Computed values

[r²SCAN] VMo2B4 (Immm), (150) surface: γ_surf = 2.50 J/m^2
[r2SCAN+rVV10] MgTa2F12·2H2O (P-1), no spin: formation enthalpy = -2.88 eV/atom
[r2SCAN+U] CuGe7V16O48 (P-1) (remark: the magnetic order is undecided): total magnetic moment per atom = 0.18 Bohr magnetons per atom
[r²SCAN] Li2ZnSiS4 (Pc), (011) surface plane: γ_surf = 0.42 J/m^2
[r²SCAN] Y6Pd16Si7 (Fm-3m), carbon in an interstitial position (C_{i}): C binding energy (one added atom) = 0.40 eV, relaxation volume of one C interstitial = -1.3 Å3, change in total magnetization of the cell upon insertion of one C atom = 0.00 Bohr magnetons
[r²SCAN] PbLu6Y5O18 (Pm): cell volume per atom = 14.6 Å^3/atom
[r²SCAN] Ba2Sr4AlSiO9F (I-4): shear modulus of elasticity = 58 GPa, Young's modulus = 145 GPa
[r²SCAN] Zn23Be2S24 (P1): total magnetic moment per atom = 0.00 Bohr magnetons per atom
[r2SCAN+rVV10] NaZn3GaS5 (P212121): ρ = 3.80 g/cm^3, energy relative to the most stable decomposition products = 41 meV per atom, cohesive energy (E_coh) = 3.45 eV/atom
[r²SCAN] Ta18Nb8HgBi4 (P4/mmm): cell volume per atom = 20.8 Å^3/atom
[HSE06] Gd3LuPa4O16 (P-4m2): calculated band-gap energy = 4.26 eV
[r²SCAN] L21 Co2HfSn: total magnetic moment per atom = 0.50 Bohr magnetons per atom; vs measured: saturation moment per atom = 0.5025 μB (polycrystal, SQUID magnetometry)